Simulation summary

Calculations on TaWMo2Se8 (Pmm2) (+2% biaxial strain in the (010) plane) with PBE+D3(BJ) yield a maximum distance from Ta to its first-shell neighbors of 2.583 Å and an out-of-plane strain normal to (010) of -0.696 %. With DFT (LDA), we obtain for ZnGeN2 (zinc germanium dinitride) (R3m, rhombohedral) a bulk elastic modulus of 177 GPa. With DFT-PBEsol, we obtain for ZrPbS (P4/nmm, tetragonal) (-4.5% (001) biaxial strain) an out-of-plane strain normal to (001) of 2.122 %. With DFT-PBEsol, we obtain for RuAl (P213) a density of electronic states g(E) within roughly 0.2 eV on either side of the Fermi level of 0.762 states/eV per atom. Calculations on In2O2ClBr (Pmm2) with PBE+D3(BJ) yield a maximum distance from In to its first-shell neighbors of 2.267 Å. Calculations on In2AlSbAs2 (P3m1) (-1.6% biaxial strain in the (0001) plane) with PBE0 yield a computed bandgap of 0.00 eV. With AM05, we obtain for HfGeO4 (hafnium germanate) (P-42_1m, tetragonal) a volume of 10.9 A^3/atom. In experiments on HfGeO4 (I41/a), the volume is 10.34 Å³/atom (diffraction). Calculations on cubic GeTe (Fm-3m) with DFT-PBEsol yield a volume of 25.8 A^3/atom. Experimentally, GeTe (Fm-3m) has a volume of 26.81 Å³/atom (diffraction). With DFT-r2SCAN, we obtain for Ag3PS4 (Pmn21) (+2.4% biaxial strain in the (001) plane) an electron effective mass of 0.25 m0. With rigid-ion Morse (force field), we obtain for MgCoO2 (Pmn2_1, orthorhombic) (-1% (010) biaxial strain) a strain energy of 0.860 meV/atom and an average in-plane stress (tensile positive) of -1.141 GPa. Calculations on In2GaAs3 (Imm2) with rev-vdW-DF2 yield a computed bandgap of 0.00 eV. Calculations on SiO2 (silicon dioxide) (Pccn, orthorhombic) (+0.8% (100) biaxial strain) with non-SCC DFTB (tight binding) yield a volume of 13.1 A^3/atom. Experimentally, unstrained SiO2 (P3221) has a volume of 12.58 Å³/atom (298 K, diffraction). With HSE06@PBE, we obtain for ZnSnO3 (zinc tin trioxide) (R32, rhombohedral) (at p = 2.5 GPa) a computed bandgap of 3.08 eV. In experiments on ZnSnO3 (R-3) at ambient pressure, the band gap is 3.7 eV (powder, optical absorption). With BLYP, we obtain for Fe3Co3Si2 (R3m, rhombohedral) (-1% (0001) biaxial strain) a total magnetic moment per atom of 1.29 μB/atom. In the lab, unstrained Fe1.5Co1.5Si (alloy, Fm-3m) shows a saturation moment per atom of 1.405 μB (1.8 K, SQUID magnetometry). With DFT-PBEsol, we obtain for CaSrO4 (I422) (+1.5% uniaxial strain along [001]) (remark: without LO-TO splitting) an ω_max(Γ) of 870 cm-1. Calculations on Ni2InSn (Pmm2, orthorhombic) with DFT-PBE yield a highest spin moment of any atom of 0.000 μ_B. Calculations on CrFeHgZn (P4mm, tetragonal) (at p = 2 GPa) with DFT-PBEsol (remark: not the ground state) yield a total magnetic moment per atom of 1.37 μB/atom. With mBJ, we obtain for Li4NaF5 (I4/mmm, tetragonal) (+3.38% shear, axes [001] and [100]) an electron effective mass of 0.83 m0. With DFT-PBEsol, we obtain for SrHgCl3 (R3c, rhombohedral) an E_form of -1.56 eV per atom. Calculations on Pb2BiTaO6 (R-3) (-2% uniaxial strain along [11-20]) with DFT-PBE yield a computed minimum direct band gap of 2.033 eV. With PBE+U, we obtain for Mn3CoF8 (P-4, tetragonal) a highest spin moment of any atom of 4.700 μ_B. With HSE06@PBE, we obtain for Na3LiS4 (P-3m1) (+1.2% biaxial strain in the (0001) plane) a computed minimum direct band gap of 2.469 eV. Calculations on MnFe2PtNi8 (Pmm2, orthorhombic) with PET-OMat-S (machine-learned potential) yield an E_form of -0.13 eV per atom. With DFT-PBEsol, we obtain for IrAg2CuAl2 (P-4m2, tetragonal) (at p = 16 GPa) a density of electronic states g(E) within roughly 0.2 eV on either side of the Fermi level of 0.314 states/eV per atom.